Simulation summary

PBE run on tetragonal O2PbSTi (space group P4/mmm) (remark: without LO-TO splitting) finished: highest optical phonon frequency at Γ = 375 cm⁻¹
SevenNet-l3i5 (machine-learned potential) run on monoclinic GeO3S (space group P21/m) (remark: doubtful: it relaxed to a cell whose proportions differ from the given one's by over 8%) finished: volume = 18.4 A^3/atom
PBEsol run on tetragonal BaO3Ti (space group P4mm), (001) biaxial strain, ε = -1.5% finished: volume = 12.5 A^3/atom [experimental value: unstrained BaO3Ti (P4mm): volume = 12.85 Å³/atom (diffraction)]
GW (G0W0 from PBE) run on InGa3Se3S (space group P3m1) finished: calculated energy band gap = 1.65 eV
HSE06@PBE run on monoclinic Ga8S2Se3Te3 (space group Pm) finished: calculated Eg^dir = 1.144 eV
PBE+U run on cubic F2Zn (space group Fm-3m) finished: calculated Eg^dir = 4.439 eV [experimental value: F2Zn (P42/mnm): band gap = 7.0 eV]
TPSS run on rhombohedral AlN6Sc5 (space group R3), lattice fixed to that of Ga5AlN6 finished: me* = 1.67 m_0
PBEsol run on cubic Fe3Sn (space group Fm-3m) finished: magnetic moment = 1.53 μB/atom [experimental value: Fe3Sn (P63/mmc): net moment = 1.7 μB/atom (at 2 K, by SQUID magnetometry, on a single crystal)]
LDA run on full-Heusler Co2FeIn, at a pressure of 9 GPa finished: volume = 11.9 A^3/atom [experimental value: Co2FeIn (Fm-3m) at ambient pressure: volume = 11.67 Å³/atom (diffraction)]
BLYP run on Co3Pt2Cu3 (space group P-4m2) finished: magnetic moment = 0.73 μB/atom
PBE+D3(BJ) run on W4S3Se5 (space group P3m1), +1.5% biaxial strain in the (0001) plane finished: volume = 19.3 A^3/atom
SevenNet-l3i5 (machine-learned potential) run on Mn2Pd3Ag3 (space group I4mm), -0.75% uniaxial strain along [001] finished: volume = 16.1 A^3/atom
PBE+D3(BJ) run on hexagonal Cs2N2SeZn3 (space group P6/mmm) finished: hole eff. mass (directional harmonic avg.) = 0.550 m_0
PBE+D3 run on tetragonal Ag2BaSe2 (space group I4/mmm) finished: ΔHf = -0.90 eV per atom
PBE run on orthorhombic I2OSr2 (space group Ibam), +1% (100) biaxial strain, out-of-plane dimension fixed finished: strain energy = 1.243 meV per atom, ⟨σ∥⟩ (tension positive) = 0.636 GPa
PBEsol run on nickeline (NiAs) (space group P63/mmc), at 10 GPa finished: lowest optical-branch frequency at the BZ center (negative for an imaginary mode) = 139.2 cm⁻¹
PBEsol run on C40 NbSi2 (space group P6422) finished: volume = 14.4 A^3/atom [experimental value: volume = 14.60 Å³/atom (diffraction)]
PET-OMat-S (machine-learned potential) run on Ti3Al (space group P63/mmc) finished: ΔHf = -0.28 eV per atom [experimental value: formation enthalpy = -23.5 kcal/mol (298 K)]
r2SCAN run on trigonal MoSSe3W (space group P3m1) finished: calculated Eg^dir = 1.602 eV
PBE run on monoclinic CO8SiSn2 (space group C2), (100) biaxial strain, ε = +3% (remark: doubtful) finished: hole eff. mass (directional harmonic avg.) = 6.685 m_0
LDA run on monoclinic Mo4SeTe7 (space group Pm), (001) biaxial strain, ε = +3% finished: calculated energy band gap = 0.36 eV
PET-OMat-S+D3(BJ) (machine-learned potential) run on Ga2S3 (space group P-3m1), on the lattice of In2S3 finished: shear modulus (VRH average) = 8.39 GPa, isotropic Young's modulus in the Voigt–Reuss–Hill (VRH) scheme = 19.67 GPa, elastic modulus C11 = 64.07 GPa, elastic modulus C12 = 29.17 GPa, elastic modulus C13 = -4.48 GPa, elastic modulus C33 = 1.75 GPa
r2SCAN run on tetragonal AlInP2 (space group P-4m2), uniaxially strained by +2% along [001] finished: strain energy = 2.166 meV per atom, uniaxial stress σ (positive in tension) = 1.544 GPa
GFN1-xTB (tight binding) run on In2PAs (space group I-42d) finished: bulk modulus B0 = 60 GPa
BLYP run on CsCl-type AuLi (space group Pm-3m) finished: Voigt-Reuss-Hill Poisson ratio ν_VRH = 0.373
r2SCAN run on rocksalt CGe finished: volume = 10.3 A^3/atom
PBEsol run on cubic Ba2O6SnZr (space group Fm-3m) finished: shear modulus (VRH average) = 94.84 GPa, isotropic Young's modulus in the Voigt–Reuss–Hill (VRH) scheme = 237.4 GPa, elastic modulus C11 = 299.4 GPa, elastic modulus C12 = 89.03 GPa, elastic modulus C44 = 88.52 GPa
HSE06 run on HfZrO4 (space group P-4m2) finished: calculated energy band gap = 5.89 eV
EAM (force field) run on B2 AuMg, (111) biaxial strain, ε = +1.5% (remark: without LO-TO splitting) finished: highest optical phonon frequency at Γ = 262 cm⁻¹
PBEsol run on Pb4Zn4S7Se (space group Cm) finished: density = 6.132 g/cm3, mean distance to the closest neighbouring atom = 2.429 Å, cell length a = 15.54 Å, unit-cell edge length b = 7.907 Å, lattice constant c = 6.143 Å, lattice parameter β (conventional cell) = 90.19 degrees
revPBE run on Ru2FePb (space group Fm-3m) (remark: doubtful) finished: electronic density of states near the Fermi level (within about 0.2 eV) = 0.529 states/eV per atom, spin polarisation in the vicinity of the Fermi level = 49.40 %
PBE run on α-LiAlO2 (space group R-3m), at 3 GPa finished: ε(0) = 11.5